First-principles data

At the r²SCAN+rVV10 level, In₅GaP₆ (P-4m2, tetragonal) shows a computed smallest direct gap of 1.168 eV.

According to PBEsol, LaTiSc₂O₆ (P-3m1, trigonal) has a density of states within about 0.2 eV of the Fermi level of 0.457 states/eV per atom, a spin polarisation near the Fermi level of 90.44 % and a largest spin moment on one atom of 0.862 μB.

According to PET-MAD-S 1.6 (machine-learned potential), Ge₃Sn₃N₈ (P-6, hexagonal) ((0001)-plane biaxial strain: -2.4%) has an energy relative to the unstrained cell of 12.09 meV/atom and a mean in-plane stress, positive in tension of -5.574 GPa.

According to PBE, SiSn (I-4m2, tetragonal) has an energy of formation of 0.4 eV per atom.

At the PET-MAD-S 1.6 (machine-learned potential) level, CdZnS₂ (P-4m2, tetragonal) shows a bulk modulus of 67 GPa.

According to LDA, titanium sesquioxide (R-3c, rhombohedral) (remark: without LO-TO splitting) has a top optical phonon of 564 cm⁻¹. In experiments on it, the highest zone-centre phonon is 564 cm⁻¹ (298 K, Eg mode, Raman).

According to PBEsol, Mg2ZnCdO4 (P-4m2) (+2% uniaxial strain along [110], other dimensions held) (remark: doubtful) has a hole mass (harmonic mean over directions) of 0.669 m_e.

According to PET-OMat-S (machine-learned potential), GaAl₂N₃ (P3m1, trigonal) ((11-20)-plane biaxial strain: -1%) has a volume of 11 Å³ per atom.

According to PW91, AgCu₂Sn (F-43m, cubic) (at a pressure of 4 GPa) has a volume of 16 Å³ per atom.

According to LDA, Al₂AsSb (P4/mmm, tetragonal) (remark: doubtful) has a mean Fermi velocity of 6.275 10⁵ m/s.

At the PBEsol level, Pt5TlSi (P4/mmm) (+2.25% biaxial strain in the (001) plane) shows a strain normal to the (001) plane of -2.447 %.

According to PBE, rutile stannic oxide has a volume of 13 Å³ per atom. Experimentally, it has a volume of 11.97 Å³/atom (diffraction).